Simulation summary

Ti₃Ni₄Zn₂ in P3̄m1
functional: r²SCAN
bulk modulus B0: 164 GPa

Ag3HfBr8 in C222
functional: r²SCAN+rVV10
volume per atom: 28 Å³/atom

ScHf2Co in Cmcm
functional: r²SCAN
E_form: -0.1 eV per atom

NbGa₂ in I4₁/amd
functional: r²SCAN
spectral position of the reflectivity minimum: 450 nm
R at the reflectance dip: 41 %

La₄ZnSe₃ in I4/mmm
functional: r²SCAN+rVV10
spectral width of the hyperbolic regime: 0.00 eV
average interband ε₂ between 800 and 2500 nm: 22

ScZn₂Al in P4/mmm
functional: r²SCAN
absolute value of eQV_zz/h at the zinc nucleus: 6.60 MHz
highest ν_NQR(Zn): 1.86 MHz
EFG Vzz (Al): 2.14 ×10²¹ V/m²
Al quadrupolar asymmetry parameter ηQ: 0.00
absolute value of eQV_zz/h at the aluminum nucleus: 7.59 MHz
highest ν_NQR(Al): 2.28 MHz

SmVO4 in I41/a
functional: r²SCAN
bulk modulus B0: 152 GPa
measured: bulk modulus = 133 GPa (powder, high-pressure XRD in methanol-ethanol-water)

MnRuAs₂ in Pmn2₁
functional: r²SCAN
absolute value of eQV_zz/h at the ruthenium nucleus: 21.0 MHz
highest ν_NQR(Ru): 5.91 MHz